First-principles data

Fr₂LiGdCl₆ in #225 was studied in r2SCAN+rVV10, where its volume equals 29.0 Å³/atom.
Within DFT (r2SCAN), Ca₂PdPt₃ in #166 is found to have a volume of 18.7 Å³/atom.
In experiments on C10H4Br2N4S4 (P21/c), the volume is 15.41 Å³/atom (296 K, diffraction). Within r2SCAN+rVV10, C10H4Br2N4S4 in P21/c is found to have a volume of 14.8 Å³/atom.
Y₂HfAu₆ in #12 was studied in DFT (r2SCAN), where its volume equals 20.3 Å³/atom.
Within DFT (r2SCAN), Ta₂CrMn in #225 is found to have a volume of 14.4 Å³/atom.
Within DFT (r2SCAN), MgPd₂Au₆ in #136 is found to have a volume of 16.7 Å³/atom.
Ta₄CrMn₃ in #123 was studied in DFT (r2SCAN), where its volume equals 14.3 Å³/atom.
MgZrIrPt in #216 was studied in DFT (r2SCAN), where its volume equals 16.8 Å³/atom.
Within DFT (r2SCAN), Ag₂Al₃ in #71 is found to have a volume of 16.4 Å³/atom.
TiVCrMn in #99 was studied in DFT (r2SCAN), where its volume equals 13.9 Å³/atom.
Ag₄HgCl₈ in #2 was studied in r2SCAN+rVV10, where its volume equals 24.6 Å³/atom.
Within r2SCAN+U, BaSrVF₆ in #163 is found to have a volume of 18.3 Å³/atom.
CuInTiSe2S in Cmcm was studied in DFT (r2SCAN), where its volume equals 20.5 Å³/atom.
Within DFT (r2SCAN), HfAuIn₂ in #123 is found to have a volume of 20.3 Å³/atom.
Ta4V2Si5 in Ibam was studied in DFT (r2SCAN), where its volume equals 14.4 Å³/atom.
Within DFT (r2SCAN), Y2CoGa8 in P4/mmm is found to have a volume of 17.7 Å³/atom.